Calculated properties

With PBE+D3(BJ), we obtain for tantalum molybdenum selenide (TaMoSe4) (P-6m2, hexagonal) (biaxially strained by +3% in the (0001) plane) a lowest optical phonon at the zone centre (negative if imaginary) of 29.92 cm⁻¹.
Calculations on orthorhombic Ag3Sn ([100] axis strained uniaxially by +2.25%) with PBE yield a lattice constant a of 4.999 Å, a lattice constant b of 6.030 Å, a lattice constant c of 5.193 Å, a density of 9.384 g/cm³, a mean distance to the nearest neighbour of 2.963 Å and a shortest distance from Ag to its first shell of neighbours of 2.955 Å. Experimentally, Ag3Sn (Pmmn) has a = 4.78, b = 5.968, c = 5.184 Å (diffraction, on the paper's own axes). Experimentally, unstrained Ag3Sn (Pmmn) has a density of 9.83 g/cm³ (aged filings).
With r²SCAN, we obtain for Cs2PtI6 (Fm-3m) a lattice constant a of 11.57 Å, a density of 5.244 g/cm³ and a mean distance to the nearest neighbour of 3.010 Å. In experiments on it, a = 11.361 Å (diffraction).
With vdW-DF2, we obtain for cubic AlP (ε_biax = +3% in the (111) plane, all other strains zero) an energy relative to the unstrained cell of 21.48 meV/atom and a mean in-plane stress, positive in tension of 4.886 GPa.